Simulation summary

Crystal; Symmetry; experiment; Functional; Calculated band gap [eV]
RbCu2F5; C2/c; -; r2SCAN+rVV10; 1.23
ordered TlHg0.5Zn0.5F3; R-3; -; an optimally tuned hybrid with spin-orbit coupling; 6.40
SnTaS2; P6_3/mmc; band gap = 0 eV (a metal, no gap); HSEsol; 0.00
NaGeCl3; P6_3; -; HSE06; 4.06
Ba2CoSbO6; I4/mmm; -; HSE06; 2.81
NaBiO2; C2/c; -; r2SCAN; 1.53
Zr3Te2S2Cl4; P2; -; HSEsol; 0.74
La2ICl2; C2/m; -; r2SCAN+rVV10; 0.27
CaN2; I4/mmm; -; HSE06; 0.84
CaHfO3 (calcium hafnate); Pnma; -; HSE06; 4.52
BaZn2As2; P-3m1; BaZn2As2 (tetragonal ThCr2Si2-type (beta), I4/mmm): band gap = 0.23 eV (ceramic, four-probe dc conductivity); PBE; 0.12
Ag2CdGeSeS3; Pmn2_1; -; r2SCAN; 0.85
RbNa5O3; I-4m2; -; r2SCAN; 0.00
Tl3NbTe4; I-43m; -; HSE06; 1.95
Sr2CeF8; I-42m; -; HSE06; 4.97
Cu3VO4 (copper(I) vanadate); I-42m; optical gap = 1.17 eV (roughly, at an unstated temperature, by diffuse reflectance, on a powder); r2SCAN; 0.43
GaSi2As; I-42d; -; HSE06; 1.07
Li2TiS3; C2/m; -; HSE06; 1.64
2H-lead iodide; -; band gap = 2.32 eV (298 K, direct); HSEsol; 2.90
As8S14; P-1; -; r2SCAN+rVV10; 1.05
NaCrTe2; R-3m; -; HSE06; 0.69
KFeCl4 (potassium tetrachloroferrate(III)); P1; -; r2SCAN+U+rVV10; 2.66
Lu3O4Cl; P4/mmm; -; HSE06; 2.43
Na2(N3)I; P2_1/c; -; r2SCAN+rVV10; 4.34
RbNa2Zn3As3; P6_3/mcm; -; r2SCAN; 0.77
ThIr2Ge2; P4/nmm; -; r2SCAN; 0.00
CrP2O6; C2; -; r2SCAN+U; 3.46
SiO2 (silica); I-42d; SiO2 (phase not stated): band gap = 8.6 eV (bulk); HSE06; 7.72
IrMo2Te4I3; P312; -; HSE06; 1.42
GeS2OF6; P1; -; r2SCAN+D4; 3.23
MgS (magnesium sulfide); P-6m2; -; HSE06; 3.52
CrTiO3; Cmmm; -; r2SCAN+U; 0.62